Calculated properties

We ran DFT (PBE) on titanium orthosilicate (TiSiO₄) in P4̄2₁m, No. 113 (remark: without LO-TO splitting) and found that its maximum zone-center phonon frequency (no LO-TO splitting) is 834 cm⁻¹.
When tungsten molybdenum nitride (WMo₃N₄) in P3̄m1, No. 164 is calculated with PET-OMat-S (machine-learned potential) (remark: without LO-TO splitting), the maximum zone-center phonon frequency (no LO-TO splitting) is 592 cm⁻¹.
We ran SevenNet-0 (machine-learned potential) on SrGeTeSe6 in P312 (remark: without LO-TO splitting) and found that its maximum zone-center phonon frequency (no LO-TO splitting) is 222 cm⁻¹.
We ran DFT (PBE) on Zn2SeTe in Amm2 (remark: without LO-TO splitting) and found that its maximum zone-center phonon frequency (no LO-TO splitting) is 186 cm⁻¹.
When beta-H₂CdO₂ (biaxial ε_∥ = -0.8%, (0001) plane) is calculated with DFT (LDA) (remark: without LO-TO splitting), the maximum zone-center phonon frequency (no LO-TO splitting) is 3502 cm⁻¹. When unstrained H2CdO2 (P-3m1) is measured, the highest zone-centre phonon is 3607 cm⁻¹ (powder, infrared absorption).
When TaNi2 in I4/mmm (at 15 GPa) is calculated with DFT (PBEsol) (remark: doubtful: differences from other cells or methods may come from unequal k-meshes, smearings or other settings; without LO-TO splitting), the maximum zone-center phonon frequency (no LO-TO splitting) is 278 cm⁻¹.
We ran DFT (PBEsol) on Th₂N₂S in I4/mmm, No. 139 (remark: without LO-TO splitting) and found that its maximum zone-center phonon frequency (no LO-TO splitting) is 586 cm⁻¹.
We ran PET-OMAD-S (machine-learned potential) on yttrium scandium gallium nitride (YSc₂Ga₃N₆) in P3m1, No. 156 (remark: without LO-TO splitting) and found that its maximum zone-center phonon frequency (no LO-TO splitting) is 659 cm⁻¹.
When scandium indium nitride (ScIn₃N₄) in Pm3̄m, No. 221 is calculated with MACE-MPA-0+D3(BJ) (machine-learned potential) (remark: without LO-TO splitting), the maximum zone-center phonon frequency (no LO-TO splitting) is 449 cm⁻¹.
When a 2D slab of carbon (C) (uniaxial ε = -3% along the shortest lattice translation) is calculated with PET-MAD-S 1.6 (machine-learned potential) (remark: without LO-TO splitting), the maximum zone-center phonon frequency (no LO-TO splitting) is 1413 cm⁻¹.
When InGaPSb in P3m1, No. 156 is calculated with DFT (PBEsol) (remark: without LO-TO splitting), the maximum zone-center phonon frequency (no LO-TO splitting) is 326 cm⁻¹.
When Hg2NaAlAs2 in Ibam is calculated with DFT (PBE) (remark: without LO-TO splitting), the maximum zone-center phonon frequency (no LO-TO splitting) is 319 cm⁻¹.
We ran PET-OMAD-S+D3(BJ) (machine-learned potential) on SrHgPBr in Pmm2, No. 25 (under uniaxial strain of -2% in the [001] direction) (remark: without LO-TO splitting) and found that its maximum zone-center phonon frequency (no LO-TO splitting) is 340 cm⁻¹.
We ran rigid-ion Morse (force field) on magnesium zinc oxide (MgZnO₂) in P4̄m2, No. 115 (sheared by +1.8% between the [110] and [001] axes) (remark: without LO-TO splitting) and found that its maximum zone-center phonon frequency (no LO-TO splitting) is 667 cm⁻¹.
When AlCuO2 in P63/mmc (on the lattice of ScCuO2) is calculated with DFT (PBE) (remark: without LO-TO splitting), the maximum zone-center phonon frequency (no LO-TO splitting) is 644 cm⁻¹. In experiments on unstrained AlCuO2 (delafossite, R-3m), the highest zone-centre phonon is 767 cm⁻¹ (powder, Raman spectroscopy).
When silicon carbide (SiC) in P6₃/mmc, No. 194 is calculated with vdW-DF2 (remark: without LO-TO splitting), the maximum zone-center phonon frequency (no LO-TO splitting) is 957 cm⁻¹. In the lab, SiC (3-layer polytype, F-43m) shows a highest zone-centre phonon of 795 cm⁻¹ (Raman).